Fr₂TlRhF₆ (space group Fm3̄m) by r²SCAN+SOC -> volume 20.1 Å³ per atom
Mn₂Au₄Pd₃ (space group C2/m) by HSE06 (remark: not the ground state) -> volume 16.3 Å³ per atom
La₂AlSi (space group P2₁/m) by r²SCAN -> volume 27.7 Å³ per atom
MgCN2 (space group R-3m) by r²SCAN+rVV10 -> volume 10.8 Å³ per atom
Ti₃RhCo₅Ir₃ (space group P2/m) by PBEsol (remark: doubtful: two programs disagree under PBEsol) -> volume 12.4 Å³ per atom
C54 TiSi₂ by PET-MAD-S 1.6 (machine-learned potential) -> volume 13.9 Å³ per atom [measured: volume 14.14 Å³/atom (diffraction)]
CuCl₄ (space group C2/m) by rev-vdW-DF2 -> volume 25.7 Å³ per atom
Sn2SbTeSe3 (space group C2) by PBEsol -> volume 29.0 Å³ per atom
Al3GaSb3As (space group R3m) by PBEsol -> volume 27.5 Å³ per atom
FePdSb4 (space group P21/c) by MACE-MPA-0 (machine-learned potential) -> volume 21.8 Å³ per atom
SrO₃ (space group Aea2) by r²SCAN+D3(BJ) -> volume 14.1 Å³ per atom
Sr2InAu3Ge4 (space group P-4m2) by HSE06 -> volume 22.2 Å³ per atom
Hf₂Zr₂PtAu₃ (space group I4mm) by r²SCAN -> volume 19.3 Å³ per atom
Ti₂Ta₃NbMn₆ (space group I4mm) by PBEsol -> volume 13.5 Å³ per atom
AlGaBi2O8 (space group Immm) by MACE-MPA-0 (machine-learned potential) -> volume 12.1 Å³ per atom
TeSe₂ (space group C2) by rVV10 (remark: doubtful: it relaxed to a cell whose proportions differ from the given one's by over 8%) -> volume 29.2 Å³ per atom
BaCaCd (space group P21/m) by r²SCAN -> volume 42.8 Å³ per atom
Co7Pt (space group Fm-3m) by MEAM (force field) -> volume 12.1 Å³ per atom
WPt₃ (space group P6₃/mmc) by MACE-MPA-0 (machine-learned potential) -> volume 15.4 Å³ per atom
IrRh₅Co₈ (space group C2) by PBEsol -> volume 11.9 Å³ per atom
BaSr₄O₅ (space group C2/m) by MACE-MPA-0 (machine-learned potential) -> volume 18.4 Å³ per atom
Zr₄TiAl₃ (space group Fmmm) by r²SCAN -> volume 19.7 Å³ per atom
Ni₃AgCu₄ (space group Pmm2) by HSE03 (remark: doubtful) -> volume 12.7 Å³ per atom
hexagonal perovskite Ba₅Ta₄O₁₅ by PBEsol -> volume 14.1 Å³ per atom [measured: volume 14.23 Å³/atom (diffraction)]
TiV₃C₂P₂ (space group P3m1) by PET-MAD-S 1.6 (machine-learned potential) -> volume 11.4 Å³ per atom
Pd2PtGe2 (space group Cmc21) by PBEsol -> volume 15.5 Å³ per atom
Tl₂Pd₃Se₄ (space group Fmmm) by HSE06 -> volume 25.2 Å³ per atom
Cd3Hg2S5 (space group Imm2) by r²SCAN -> volume 25.7 Å³ per atom
Ti₂Nb₃N₅ (space group I4/mmm) by PBEsol -> volume 10.1 Å³ per atom
Li₂Mg₂BiAs (space group P4̄m2) by r²SCAN -> volume 22.7 Å³ per atom
Au3InSb (space group P3m1) by PBEsol -> volume 21.6 Å³ per atom
La₂PtSn₂ (space group C2/m) by r²SCAN -> volume 27.5 Å³ per atom